Simulation summary

compound; space group; system; functional; remark; volume per atom [Å³ per atom]; observed
PtNi3Si4; Pm, monoclinic; under biaxial strain of -1% in the (001) plane; revPBE; -; 13.1; -
FeCoC2; Pmc2_1, orthorhombic; -; SevenNet-0 (machine-learned potential); doubtful: it relaxed to a cell whose proportions differ from the given one's by over 8%; 7.3; -
Pb2HfSnO6; Amm2, orthorhombic; -; MACE-MPA-0 (machine-learned potential); -; 14.4; -
LaBaAlTiO6; F-43m, cubic; -; r2SCAN; -; 11.8; -
NaH2AlCO5; Imma, orthorhombic; uniaxially strained by +2% along [001]; PET-OMat-S (machine-learned potential); -; 10.2; unstrained NaH2AlCO5 (Imma): volume 9.84 Å³/atom (diffraction)
Pb3ZrTi2O9; Pmm2, orthorhombic; under biaxial strain of +1% in the (001) plane; SevenNet-l3i5 (machine-learned potential); -; 14.3; -
Si2CO6; C2; -2% uniaxial strain along [010]; SevenNet-l3i5 (machine-learned potential); -; 10.7; -
Ni6Ge2P; P-62m, hexagonal; under biaxial strain of -1% in the (0001) plane; PBEsol; -; 11.3; -
K2CuBiI6; Fm-3m; -; MACE-MPA-0+D3(BJ) (machine-learned potential); -; 39.9; -
rock-salt TiN; Fm-3m; +1.5% biaxial strain in the (110) plane; MEAM (force field); -; 9.8; unstrained TiN (Fm-3m): volume 9.49 Å³/atom (diffraction)
HfPt7Si8; Pm; -; PBEsol; -; 15.3; -
TiMo3N4; P-6m2, hexagonal; -; r2SCAN; -; 9.9; -
ScB2As3; P-6m2, hexagonal; -; optB88-vdW; -; 17.6; -
RbBiO3; Pm-3m, cubic; uniaxially strained by -1.6% along [110]; PBEsol; -; 15.4; -
HfGeO4; R-3m, rhombohedral; -; revTPSS; -; 10.0; HfGeO4 (I41/a): volume 10.34 Å³/atom (diffraction)
SnGe4; R3m; -; SCAN; -; 25.3; -